First-principles data

brannerite-type MgV2O6 in C2/m by r2SCAN0 -> formation enthalpy -2.66 eV per atom; vs lab value: formation enthalpy -526.19 kcal/mol (298 K)
Sm3Ir in Pnma by r²SCAN -> formation enthalpy -0.55 eV per atom
Ba2Ni2In in C2/m by r2SCAN+rVV10 -> formation enthalpy -0.16 eV per atom
Rb8Br4Cl3 in C2/m by r2SCAN+rVV10 -> formation enthalpy -1.94 eV per atom
FeB-type LaSi by r²SCAN -> formation enthalpy -0.80 eV per atom; vs lab value: formation enthalpy -130 kJ/mol (298 K)
PbSb2Po4 in R-3m by r2SCAN+rVV10 -> formation enthalpy -0.12 eV per atom
AlxCo1−xP (x = 0.933) in F-43m, disordered solid solution by r²SCAN -> formation enthalpy -0.67 eV per atom
RaFeCm2S5 in I4cm by r²SCAN -> formation enthalpy -1.92 eV per atom
Rb2KF6 in Amm2 by r²SCAN -> formation enthalpy -2.00 eV per atom
Ti5Ge3 in P6_3/mcm by r2SCANh -> formation enthalpy -0.76 eV per atom; vs lab value: formation enthalpy -558.4 kJ/mol (powder, 298 K, Knudsen effusion mass spectrometry)
normal spinel ZnFe2O4 by B3LYP -> formation enthalpy -1.74 eV per atom; vs lab value: formation enthalpy -1171.6 kJ/mol (298 K)
K2PaSnS4 in P2/m by r2SCAN+rVV10 -> formation enthalpy -1.46 eV per atom
NaBa3N in P6_3/mmc by r2SCAN+rVV10 -> formation enthalpy -0.42 eV per atom